First-principles data

RhSe$_{4}$V$_{2}$ (C2/m, no. 12) by time-dependent r2SCAN → main peak of electron energy loss by TDDFT 21.6 eV
Mg$_{2}$Pt$_{9}$W (P4/mmm, no. 123) by DFT (r2SCAN) → shear modulus 100 GPa, Young's modulus 263 GPa
scheelite-type barium molybdate by DFT (r2SCAN) → shear modulus 26 GPa, Young's modulus 68 GPa
Al8SbAs7 (F-43m) by r2SCAN+rVV10 → energy of formation -0.54 eV per atom
zircon (ZrSiO$_{4}$) by an optimally tuned hybrid with spin-orbit coupling → calculated band gap 7.62 eV [measured: band gap 7.1 eV (estimate from synchrotron-excited luminescence spectra)]
Cd$_{2}$In$_{5}$Mg$_{5}$ (C2/m, no. 12) by DFT (r2SCAN) → energy of formation -0.08 eV per atom
Ba2AlGe2 (Ibam), (010) surface by DFT (r2SCAN) → work function 2.53 eV
chalcopyrite BeSiAs2 (I-42d), temperature: 300, mass of: As, mass: 209.0 by Boltzmann equation in r2SCAN, with As's mass set to 209 → mean lattice thermal conductivity at 300 K by the Boltzmann equation in r2SCAN, with one element's mass changed 106.32 W/(m K), lattice thermal conductivity in its best direction at 300 K by the Boltzmann equation in r2SCAN, with one element's mass changed 106.49 W/(m K), lattice thermal conductivity in its worst direction at 300 K by the Boltzmann equation in r2SCAN, with one element's mass changed 105.98 W/(m K), ratio of the best direction's lattice thermal conductivity to the worst's at 300 K by the Boltzmann equation in r2SCAN, with one element's mass changed 1.00, mean lattice thermal conductivity with one isotope of each element at 300 K by the Boltzmann equation in r2SCAN, with one element's mass changed 106.77 W/(m K), mean width of the phonons, as a share of their frequency, at 300 K by the Boltzmann equation in r2SCAN, with one element's mass changed 0.18 %
Cu$_{5}$PZn (P4/mmm, no. 123) by DFT (r2SCAN) → density 7.81 g/cm³, energy above competing phases 41 meV/atom, cohesive energy 3.53 eV/atom, states at Fermi level 0.33 per eV per atom
Au$_{2}$S$_{2}$Te (C2/m, no. 12) by r2SCAN+rVV10 → ratio of the second-greatest to the greatest of the three principal plasma energies 0.95, share of sunlight that a flat surface absorbs 44 %, transmittance of daylight through a film 200 nm thick 0.00 %, plasmonic quality −ε1/ε2 at 555 nm 0.08, reflectance at 555 nm 51 %, contrast of the reflectance between polarisations at 555 nm 33 points
arsenopyrite-type RuSbTe by hybrid DFT (HSE06) → calculated least direct gap 1.27 eV, calculated band gap with spin-orbit coupling 1.06 eV [measured: band gap 0.5 eV, band gap 0.5 eV (thermal gap, from data above 500 K, resistivity vs temperature)]
alpha-quartz germanium dioxide (P3$_{1}$21, no. 152) by hybrid DFT (HSE06) → electronic permittivity 2.75, lowest optical vibration at Γ 118 cm⁻¹, highest vibration at Γ, with the longitudinal shift 986 cm⁻¹ [measured: GeO2 (P42/mnm): electronic permittivity 4.4 (along c)]
GaNY$_{3}$ (Pm-3m, no. 221), (110) slab by DFT (r2SCAN) → work function 2.69 eV
SiTe$_{4}$Zn$_{2}$ (I-4, no. 82) by hybrid DFT (HSE06) → calculated band gap 1.74 eV
GaO$_{7}$SbSr$_{3}$ (I4mm, no. 107) by hybrid DFT (HSE06) → energy of formation -2.35 eV per atom
vanadium(III) fluoride (VF$_{3}$) (R-3c, no. 167) by r2SCAN+U → density 3.57 g/cm³, energy above competing phases -127 meV/atom [measured: density 3.36 g/cm³ (rhombohedral)]